Computed values

[PBE] HfN (P63/mmc) (remark: doubtful): avg. Fermi velocity v_F = 5.028 10⁵ m/s
[PBEsol] MnCo2Ge (Fm-3m): ΔH_f = -0.28 eV per atom; vs observed: formation enthalpy = -126.4 kJ/mol (powder, 298 K, high-temperature direct synthesis calorimetry)
[HSE03] GaIn2P2As (P3m1, trigonal): calculated band-gap energy = 1.01 eV
[PBEsol] rutile-type vanadium(II) fluoride, +1% (001) biaxial strain: a-axis lattice constant = 4.780 Å, unit cell dimension c = 3.220 Å, ρ = 4.014 g/cm³, average nearest-neighbour interatomic distance = 2.068 Å, smallest first-neighbour distance of vanadium = 2.068 Å, distance from vanadium to the furthest atom in its first coordination sphere = 2.077 Å; vs observed: unstrained VF2 (P42/mnm): density = 3.96 g/cm³ (293 K); unstrained VF2 (rutile, P42/mnm): a = 4.8, c = 3.24 Å (X-ray diffraction)
[PBEsol] Co2Pd4Ge2Si (Pm) (remark: doubtful: it includes the strain energy of another functional's geometry): ΔH_f = -0.42 eV per atom
[PBE] BiNbO4 (Cmmm): bulk elastic modulus = 148 GPa
[PBEsol] iron(II,III) sulfide (Fe3S4) (Fd-3m, cubic): net magnetization = 0.27 μ_B/atom
[HSE06] 4H-SiC (P63mc), at 4 GPa: calculated band-gap energy = 3.20 eV; vs observed: SiC (4H, P63mc) at ambient pressure: band gap = 3.26 eV (indirect)
[LAK] PtPdSnSi (Pmc21), on the lattice of PtPdGeSi: average DOS within approximately ±0.2 eV of the Fermi level = 0.184 states/eV per atom
[PBEsol] B2 NiMn (Pm-3m), at 5 GPa: unscreened plasma frequency along c = 5.679 eV, orientationally averaged ρλ figure of merit = 7.449 10⁻¹⁶ Ω m², (ρλ)_ab = 7.457 10⁻¹⁶ Ω m², ρ × λ parallel to the c axis = 7.431 10⁻¹⁶ Ω m²
[PBEsol] Ge3C (P3m1): ρ = 5.581 g/cm³, average nearest-neighbour interatomic distance = 2.145 Å, a-axis lattice constant = 3.611 Å, unit cell dimension c = 12.12 Å, ⟨d⟩ from the C site to its 4 NNs = 2.121 Å
[LAK] wurtzite InSb (P63mc): V/N = 37.7 Å3/atom; vs observed: InSb (F-43m): volume = 33.98 Å³/atom (diffraction)
[r2SCAN] niobium nitride (NbN) (Fm-3m, cubic), keeping the ZrN lattice: average DOS within approximately ±0.2 eV of the Fermi level = 0.568 states/eV per atom, avg. Fermi velocity v_F = 7.427 10⁵ m/s
[PBEsol] ZnMgO2 (Pmn21, orthorhombic), -0.8% (001) biaxial strain: calculated smallest direct gap = 1.716 eV; vs observed: ZnMgO2 (alloy, P63mc): band gap = 4.5 eV (film)
[AM05] vanadium pentoxide (V2O5) (I4/mmm, tetragonal): average DOS within approximately ±0.2 eV of the Fermi level = 0.302 states/eV per atom
[PBE] GaAl3Sb2As2 (Fmm2, orthorhombic), +0.8% (001) biaxial strain: a-axis lattice constant = 8.519 Å, cell parameter along the b axis = 8.534 Å, unit cell dimension c = 11.89 Å, ρ = 4.179 g/cm³, average nearest-neighbour interatomic distance = 2.566 Å, smallest first-neighbour distance of arsenic = 2.532 Å
[PBE] Zr4WC5 (R-3m), +2.4% uniaxial strain along [0001]: calculated band-gap energy = 0.00 eV
[PBE] ScGaNAs (P3m1, trigonal): ΔH_f = -0.89 eV per atom
[PET-MAD-S 1.6 (machine-learned potential)] Sn8AuPd (C222, orthorhombic), -1.6% (010) biaxial strain: strain energy per atom = 3.387 meV/atom, mean in-plane normal stress in the tension-positive convention = -1.403 GPa
[PW91] TaPb2YO6 (Amm2, orthorhombic), uniaxial strain ε = +4.5% along [010]: electron band mass = 0.45 m_0
[PBE] YH3O3 (P63) (remark: doubtful): V/N = 8.9 Å3/atom; vs observed: YH3O3 (P63/m): volume = 8.59 Å³/atom (diffraction)
[PBE+D3(BJ)] Hf2SeTe3 (P3m1): average DOS within approximately ±0.2 eV of the Fermi level = 0.290 states/eV per atom
[PBE] ScTaO4 (P-4m2): ΔH_f = -3.03 eV per atom
[LDA] SnSi2O6 (C2): G_H = 24.37 GPa, E_Hill = 60.60 GPa, VRH Poisson's ratio = 0.243, aggregate compressional wave velocity V_P = 4.319 km s⁻¹, aggregate shear-wave velocity V_S = 2.516 km s⁻¹
[PBEsol] Mg4BaSi3 (P4/mmm, tetragonal): average DOS within approximately ±0.2 eV of the Fermi level = 0.195 states/eV per atom
[PET-OMat-S (machine-learned potential)] half-Heusler SnAuMg: V/N = 23.1 Å3/atom; vs observed: volume = 21.95 Å³/atom (diffraction)
[PBEsol] CuTaO3 (R-3c): V/N = 11.0 Å3/atom
[PBEsol] GeS, sheet: electron band mass = 0.17 m_0
[PBEsol] hcp lithium (P63/mmc, hexagonal): single-crystal elastic constant C33 = 30.35 GPa, single-crystal elastic constant C44 = 4.71 GPa, intraband plasma frequency ω_p (isotropic average) = 6.504 eV, free-carrier plasma energy in the ab plane = 6.425 eV, unscreened plasma frequency along c = 6.661 eV, orientationally averaged ρλ figure of merit = 9.633 10⁻¹⁶ Ω m²; vs observed: Li (Im-3m): plasma energy = 6.4 eV (by fitting optical data), plasma energy = 6.4 eV (Drude fit to optical data)
[HSE06@PBE] AlGaN2 (P3m1, trigonal), -0.8% (10-10) biaxial strain: calculated smallest direct gap = 3.942 eV
[MACE-MPA-0 (machine-learned potential)] Fe2Co2PtNi (P4mm): ΔH_f = -0.05 eV per atom
[PBE+U] Zn2Mn4Cs2O7 (P42/mnm, tetragonal): V/N = 15.6 Å3/atom